DFT results

| Compound | Symmetry | System | lab value | Theory | Remark | Result |
|---|---|---|---|---|---|---|
| MnTi2P2O10 | Fdd2 | - | - | PBE+U | - | volume 11 Å³ per atom |
| HfMoC2 | No. 123 | - | - | PBEsol | - | formation energy -0.5 eV per atom |
| GaTe (gallium monotelluride) | - | 2D form | - | HSE06+D3(BJ) | - | theoretical smallest direct gap 2.387 eV |
| Fe2Pt3Ni3 | No. 47 | - | - | EAM (force field) | - | lowest optical phonon at the zone centre (negative if imaginary) 90.64 cm⁻¹ |
| NbMoO5 | No. 38 | - | - | PBE | - | density 4.638 g/cm³; mean distance to the nearest neighbour 1.906 Å; lattice constant a 3.822 Å; lattice constant b 3.851 Å; lattice constant c 13.08 Å; mean distance from the Nb site to its 6 nearest neighbours 2.051 Å |
| TiPtSe2Te2 | P-3m1 | at 3 GPa | - | LDA | - | theoretical band gap 0.0 eV |
| WMoRu6 | P-6m2 | - | - | PBEsol | - | theoretical band gap 0.0 eV |
| PrAuSn | No. 194 | - | - | PET-OMat-S (machine-learned potential) | - | volume 26 Å³ per atom |
| Mg4As2S | No. 123 | - | - | PET-OMat-S (machine-learned potential) | without LO-TO splitting | highest zone-center phonon frequency 316 cm⁻¹ |
| W7Ta | No. 115 | - | - | EAM (force field) | - | elastic constant C44 99.90 GPa; Poisson's ratio (Hill average) 0.292; longitudinal speed of sound in a polycrystal 4.847 km/s; transverse speed of sound in a polycrystal 2.628 km/s; elastic Debye temperature 340.9 K |
| CoNi | No. 221 | - | CoNi (Fm-3m): ordered moment = 1.8 μB (for Co, neutron diffraction) | r2SCAN+rVV10 | - | density of states within about 0.2 eV of the Fermi level 1.135 states/eV per atom; mean Fermi velocity 3.632 10⁵ m/s; spin polarisation near the Fermi level -74.47 %; largest spin moment on one atom 1.964 μB |
| MgPb2TeO6 | Fm-3m | -0.5% biaxial strain in the (001) plane | - | PBE | - | density 8.408 g/cm³; mean distance to the nearest neighbour 2.136 Å; shortest distance from Pb to its first shell of neighbours 2.841 Å; longest distance from Pb to its first shell of neighbours 2.854 Å; strain normal to the (001) plane 0.440 % |
| Ag2CuSn | Pmn21 | -2.4% biaxial strain in the (001) plane | - | PET-MAD-S 1.6 (machine-learned potential) | - | volume 17 Å³ per atom |
| Cd5HgSe5Te | No. 156 | - | - | PET-OMat-S (machine-learned potential) | - | shear modulus (Hill average) 14.55 GPa; Young's modulus (Hill average) 39.07 GPa; elastic constant C11 61.48 GPa; elastic constant C12 33.82 GPa; elastic constant C13 27.56 GPa; elastic constant C33 71.30 GPa |
| Ge3SiO8 | P2/m | - | - | rSCAN | - | hole mass (harmonic mean over directions) 1.306 m_e |
| Mo2SeS3 | - | 2D form, -0.8% equibiaxial in-plane strain | - | LDA | without LO-TO splitting | highest zone-center phonon frequency 465 cm⁻¹ |
| ScB7N8 | No. 8 | uniaxial ε_[010] = +3%, ε_⊥ = 0 | - | GFN1-xTB (tight binding) | - | theoretical band gap 0.6 eV |
| BiOBr (bismuth(III) oxybromide) | No. 129 | lattice parameters set to BiOCl values | unstrained BiOBr (P4/nmm): band gap = 2.92 eV (experimental value quoted from Springer Materials) | PBE0@PBE | - | theoretical band gap 3.8 eV |
| CsSnBrI2 perovskite | No. 123 | under biaxial strain of +0.75% in the (001) plane | - | rev-vdW-DF2 | - | energy relative to the unstrained cell 0.714 meV/atom; mean in-plane stress, positive in tension 0.321 GPa |
| Y4P2Te3 | No. 215 | - | - | r2SCAN | - | formation energy -1.0 eV per atom |
| Mo2PS2 | R-3m | at 6 GPa | - | PBE+D3(BJ) | - | density of states within about 0.2 eV of the Fermi level 0.642 states/eV per atom |
| MnNi2Si | Fm-3m | - | - | PET-OMat-S (machine-learned potential) | - | volume 11 Å³ per atom |
| LiAgGeO3 | No. 25 | uniaxial ε_[001] = +1%, ε_⊥ = 0 | - | PBE | - | mean distance to the nearest neighbour 1.871 Å; shortest distance from Ag to its first shell of neighbours 2.246 Å; longest distance from Ag to its first shell of neighbours 2.509 Å |
| Rb3Ca2Cl7 | No. 139 | +2% equibiaxial strain in (110), other strain components zero | - | PET-MAD-S 1.6 (machine-learned potential) | - | energy relative to the unstrained cell 3.678 meV/atom; mean in-plane stress, positive in tension 0.867 GPa |
| Bi3SbS3Te3 | - | 2D form, -1% equibiaxial in-plane strain | - | HSE06@PBE | - | theoretical band gap 1.4 eV |
| KNbO3 | Amm2 | started as Amm2 | - | r2SCAN | doubtful: it includes the strain energy of another functional's geometry | energy relative to the P4mm structure -1.60 meV/atom |
| Hf2Ti3N5 | No. 166 | ε_[0001] = +2%, uniaxial | - | PET-OMAD-S (machine-learned potential) | - | volume 10 Å³ per atom |
| Sn2Ge3SSe4 | No. 8 | under biaxial strain of -1% in the (001) plane | - | r2SCAN | - | energy relative to the unstrained cell 1.744 meV/atom; mean in-plane stress, positive in tension -1.081 GPa |
| SnSSe | - | 2D form | - | PBE | doubtful | ionization potential 6.3 eV |
| RuNiAl2 | No. 31 | - | - | MACE-MPA-0 (machine-learned potential) | doubtful: it relaxed to a cell whose proportions differ from the given one's by over 8% | formation energy -0.4 eV per atom |
| CoCuAl6 | P-6m2 | at 2.5 GPa | - | LAK | - | density of states within about 0.2 eV of the Fermi level 0.339 states/eV per atom |
| TiSiO4 (titanium orthosilicate) | No. 82 | under biaxial strain of -0.5% in the (110) plane | - | PBE | - | strain normal to the (110) plane 0.738 % |